PBE+D3(BJ) predicts that a sheet of BiSbSe2Te [R3m] (1 layer) has an ionization energy of 5.56 eV.
PBE+D3(BJ) gives a (100)-oriented surface of tetragonal Ga2S2Te [I4_1md, no. 109] (thickness t = 14.5 Å) an ionization energy of 5.21 eV.
PBE+D3 gives a free-standing 2D crystal of monoclinic In3GaTe2Se2 [Cm, no. 8] (layer count 1) (remark: doubtful) an ionization energy of 5.62 eV.
HSE06+D3(BJ) predicts that a (110)-oriented surface of 3C-silicon carbide (H-capped slab of thickness 12.3 Å) has an ionization energy of 5.72 eV.
revTPSS predicts that a (001) film of InTaO4 (about 8 Å thick, with Se for the outermost O) has an ionization energy of 5.96 eV.
GGA-PBEsol gives a (110)-oriented surface of α-copper indium diselenide (thickness t = 4.2 Å) an ionization energy of 5.36 eV. In the lab, CuInSe2 (I-42d) shows an ionisation energy of 5.65 eV (single crystal, (011) face, photoelectron spectroscopy).
GGA-PBEsol gives a free-standing 2D crystal of monoclinic HfSSe [C2/m, no. 12] (2-layer slab) an ionization energy of 5.77 eV.
HSE predicts that a neutral sulfur-site vacancy (site 3 of 3) in a sheet of ordered PtSe0.25S1.75 (36-atom supercell) (remark: doubtful) has an ionization energy of 6.24 eV.
LDA predicts that a (11-20)-oriented surface of B4 magnesia (thickness t = 9.9 Å) has an ionization energy of 5.84 eV. Experiment gives MgO (Fm-3m) an ionisation energy of 9.1 eV (UPS).
HSE03 gives a neutral chlorine-site vacancy (next to 1 Cd and 2 Mg) in a sheet of ordered Mg0.5Cd0.5Cl2 (24-atom supercell) (remark: doubtful) an ionization energy of 5.44 eV.
rev-vdW-DF2 gives a sheet of SnGeBi4Te8 [C2/m] (2 layers) an ionization energy of 5.08 eV.
GGA-PBE predicts that a free-standing 2D crystal of monoclinic TiSnPtSe6 [Cm, no. 8] (3-layer slab) has an ionization energy of 5.37 eV.
LDA gives a free-standing 2D crystal of orthorhombic HfZr2TiS8 [Amm2, no. 38] (layer count 1) an ionization energy of 6.36 eV.
PBE0@PBE predicts that the (11-20) surface of GaAl2PAs2 [P3m1] (5.9 Å film) has an ionization energy of 6.12 eV.
HSE predicts that a sheet of Hf3S4Se2 (remark: doubtful) has an ionization energy of 6.47 eV.
AM05 gives a free-standing 2D crystal of LuTlPI (remark: doubtful) an ionization energy of 5.16 eV.
HSE06+D3(BJ) predicts that the (110) surface of YSc3InN5 [I4mm] (6.9 Å film) has an ionization energy of 4.04 eV.
PBE+D3(BJ) gives a free-standing 2D crystal of rhombohedral Sc2F3Br3 [R3, no. 146] (3-layer slab) (remark: doubtful) an ionization energy of 4.79 eV.
GGA-PBEsol predicts that a free-standing 2D crystal of Bi5SbTe3Se6 (remark: doubtful) has an ionization energy of 5.38 eV.
PBE0@PBE predicts that a (0001)-oriented surface of rhombohedral Y2O3 (yttria) [R-3c, no. 167] (thickness t = 10.0 Å) has an ionization energy of 5.20 eV.
HSE06@PBE predicts that a (10-10)-oriented surface of trigonal In5AlN6 [P31m, no. 157] (thickness t = 15.6 Å) has an ionization energy of 6.04 eV.
HSEsol gives a free-standing 2D crystal of monoclinic Sb4SSe2Te3 [Cm, no. 8] (layer count 1) (remark: doubtful) an ionization energy of 5.18 eV.
GGA-PBE predicts that a (010)-oriented surface of monoclinic Ge3STe2 [Cm, no. 8] (thickness t = 6.1 Å) has an ionization energy of 4.64 eV.
PBE+D3(BJ) gives a free-standing 2D crystal of trigonal ordered Hf0.75Zr0.25S2 [P-3m1, no. 164] (layer count 1) an ionization energy of 6.35 eV.